{"compound": "hexagonal CdS", "system": "neutral S-site vacancy (VS), calculated in a cell of 36 atoms", "method": "PBE", "mean outward shift of the defect site's first shell of neighbours [Å]": -0.260, "largest shift of a host atom [Å]": 0.621}
{"compound": "tetragonal MnFeCoNi5 intermetallic", "space_group": "P4/mmm", "system": "neutral Ni-site vacancy (VNi) (next to 2 Co, 2 Fe, 2 Mn and 6 Ni), calculated in a cell of 32 atoms", "method": "PBEsol", "mean outward shift of the defect site's first shell of neighbours [Å]": -0.025, "largest shift of a host atom [Å]": 0.070}
{"compound": "1T-SnSSe", "system": "2D sheet, 2 monolayers", "method": "PBEsol", "remark": "doubtful", "electron affinity [eV]": 5.60}
{"compound": "BiSb3Se2Te4", "space_group": "Cm", "system": "sheet, 1 layer", "method": "PBE+D3(BJ)", "electron affinity [eV]": 4.31}
{"compound": "hexagonal Au2CuSn3 intermetallic", "space_group": "P-6m2", "method": "r2SCAN", "volume [Å³/atom]": 21.5}
{"compound": "orthorhombic ZrTiN (zirconium titanium nitride)", "space_group": "Cmmm", "system": "O atom occupying a N lattice site (ON) (next to 2 Ti and 4 Zr), doped with 12.5% oxygen", "method": "optB88-vdW", "density of states within about 0.4 eV of the Fermi level [states/eV per atom]": 0.576}
{"compound": "zinc blende ZnSe", "method": "HSE06@PBE", "calculated band gap [eV]": 2.36, "lab value": "band gap 2.7 eV (bulk)"}
{"compound": "stishovite (SiO2)", "space_group": "P42/mnm", "system": "(100) slab, 4.2 Å slab", "method": "PBE0@PBE", "calculated smallest direct gap [eV]": 7.269, "lab value": "bulk SiO2 (P42/mnm): optical gap 8.75 eV (single crystal, 290 K, optical absorption threshold)"}
{"compound": "monoclinic Hf2TiS6 (hafnium titanium sulfide)", "space_group": "C2/m", "method": "PBE", "calculated widest gap near the Fermi level [eV]": 0.319, "calculated gap between filled and empty levels [eV]": 0.319}
{"compound": "monoclinic InGa2AlP4 (indium gallium aluminum phosphide)", "space_group": "Cm", "system": "(010) slab, 3.9 Å slab", "method": "PBEsol", "surface energy [J/m2]": 0.63}
{"compound": "YNbMo4", "space_group": "F-43m", "system": "neutral Y-on-Nb antisite, 24-atom cell", "method": "PBE", "density of states within about 0.4 eV of the Fermi level [states/eV per atom]": 0.723}
{"compound": "Co4Cu3", "space_group": "P3m1", "system": "Ni substituting for Cu (site 5 of 6), 16.7% Ni", "method": "LDA", "density of states within about 0.4 eV of the Fermi level [states/eV per atom]": 0.950, "spin polarisation near the Fermi level [%]": -43.87, "net spin moment of the cell [μB]": 12.48, "largest spin moment on one atom [μB]": 1.545}
{"compound": "orthorhombic NiGe", "system": "(100) slab, 5.3 Å slab", "method": "PBE", "remark": "doubtful: it includes the strain energy of another functional's geometry", "surface energy [J/m2]": 1.53}
{"compound": "Sb2Ge3O9", "system": "Al substituting for Ge in a sheet, 1 in 6", "method": "PBEsol+D3", "ionization energy [eV]": 6.00}
{"compound": "3R-MoSe2", "system": "2D sheet, 3 monolayers", "method": "PBE+D3(BJ)", "cleavage energy [J/m2]": 0.58}
{"compound": "orthorhombic Pt3Au intermetallic", "space_group": "Cmmm", "method": "LDA+SOC", "density of states within about 0.4 eV of the Fermi level [states/eV per atom]": 0.995}